According to GGA-PBEsol, a substitutional Al impurity at the Ge site (site 1 of 7) in ordered Sn0.25Ge1.75C (space group Cm) (1 in 21) has a density of states within about 0.4 eV of the Fermi level of 0.116 states/eV per atom.
At the LDA level, a neutral Si vacancy (site 1 of 2) in 6R-CaSi2 (space group R-3m) (24-atom cell) shows a density of states within about 0.4 eV of the Fermi level of 0.260 states/eV per atom.
According to GGA-PBE, a substitutional S impurity at the N site in Ti2CN (space group Pmmn) (1 in 8) has a density of states within about 0.4 eV of the Fermi level of 0.319 states/eV per atom.
According to RPBE, a neutral Ru vacancy defect (site 1 of 2) in ordered W0.5Mo0.5Ru3 (space group P-6m2) (24-atom cell) has a density of states within about 0.4 eV of the Fermi level of 1.014 states/eV per atom.
At the r²SCAN level, TiNbO4 (space group Pmma) shows a density of states within about 0.4 eV of the Fermi level of 0.588 states/eV per atom.
At the LAK level, a substitutional Cd impurity at the Pd site (site 1 of 3) in ZrAl3-type MgPd3 (16.7% Cd) shows a density of states within about 0.4 eV of the Fermi level of 0.273 states/eV per atom.
At the LDA level, a neutral Al vacancy defect (site 2 of 3) in TiTaAl6 (space group Cmmm) (under +1.5% of biaxial strain in the (001) plane ({110} on the underlying tetragonal axes), 32-atom cell) shows a density of states within about 0.4 eV of the Fermi level of 0.440 states/eV per atom.
At the optB88-vdW level, a neutral S vacancy defect in niobium disulphide (space group P6_3/mmc) (24-atom cell) (remark: doubtful) shows a density of states within about 0.4 eV of the Fermi level of 0.560 states/eV per atom.
At the PBE+D3(BJ) level, a neutral S vacancy defect in SnPtSSe3 (space group P3m1) (24-atom cell) shows a density of states within about 0.4 eV of the Fermi level of 0.202 states/eV per atom.
According to r²SCAN, Al substituting for Ge in GeSi3C3Sn (space group P3m1) (1 in 4) has a density of states within about 0.4 eV of the Fermi level of 0.136 states/eV per atom.
According to GGA-PBEsol, a neutral Ti vacancy in TiRuO4 (space group P-421m) (24-atom cell) has a density of states within about 0.4 eV of the Fermi level of 0.595 states/eV per atom.
At the PBE+D3(BJ) level, HfZrTi2Se8 (space group P2/m) shows a density of states within about 0.4 eV of the Fermi level of 0.253 states/eV per atom.
According to GGA-PBE, a neutral C vacancy defect in MgCu2ZrC2 (space group P4/mmm) (24-atom cell) has a density of states within about 0.4 eV of the Fermi level of 0.509 states/eV per atom.
According to LDA, AlFeCo2 (space group P4/mmm) has a density of states within about 0.4 eV of the Fermi level of 0.680 states/eV per atom, a spin polarisation near the Fermi level of -17.04 % and a largest spin moment on one atom of 2.603 μB. In experiments on CoFe0.5Al0.5 (Pm-3m), the ordered moment is 2.68 μB (film, 10 nm, for Fe, 300 K, XMCD sum rules).
According to r²SCAN, a substitutional C impurity at the N site (site 3 of 5) in ordered Ta0.2Nb0.8N (space group Amm2) (20% C) has a density of states within about 0.4 eV of the Fermi level of 0.328 states/eV per atom.
At the GGA-PBE level, La3Al (space group Pm-3m) shows a density of states within about 0.4 eV of the Fermi level of 1.039 states/eV per atom.
According to LDA, a 2D form of Sn4Te3S3Se2 has a density of states within about 0.4 eV of the Fermi level of 0.213 states/eV per atom.
At the LAK level, Al2Cu (space group P2/m) shows a density of states within about 0.4 eV of the Fermi level of 0.295 states/eV per atom.
At the GGA-PBEsol level, a substitutional O impurity at the N site in ordered Ta0.5Nb0.5N (space group P-6m2) (1 in 18) shows a density of states within about 0.4 eV of the Fermi level of 0.165 states/eV per atom.
At the GGA-PBEsol level, a substitutional Cd impurity at the Ca site in CaPd5 (space group P6/mmm) (1 in 6) shows a density of states within about 0.4 eV of the Fermi level of 0.830 states/eV per atom.
According to GGA-PBEsol, Ni4ZnCdO8 (space group I-4) has a density of states within about 0.4 eV of the Fermi level of 0.381 states/eV per atom, a spin polarisation near the Fermi level of 65.90 %, a largest spin moment on one atom of 0.706 μB and an energy of mixing from Ni2ZnO4 and Ni2CdO4 in the I41/a structure of 12.92 meV/atom.
At the GGA-PBEsol level, VCo3N (space group Pm-3m) shows a density of states within about 0.4 eV of the Fermi level of 1.162 states/eV per atom, a spin polarisation near the Fermi level of 30.10 % and a largest spin moment on one atom of 1.243 μB.
According to AM05, a substitutional Li impurity at the Zn site in Zn2C (space group Pnnm) (1 in 16) has a density of states within about 0.4 eV of the Fermi level of 0.145 states/eV per atom.
According to r2SCAN+D3(BJ)-ATM, a neutral N vacancy defect (site 3 of 3) in ordered Ta0.4Nb0.6N (space group P-6m2) (40-atom cell) has a density of states within about 0.4 eV of the Fermi level of 0.170 states/eV per atom.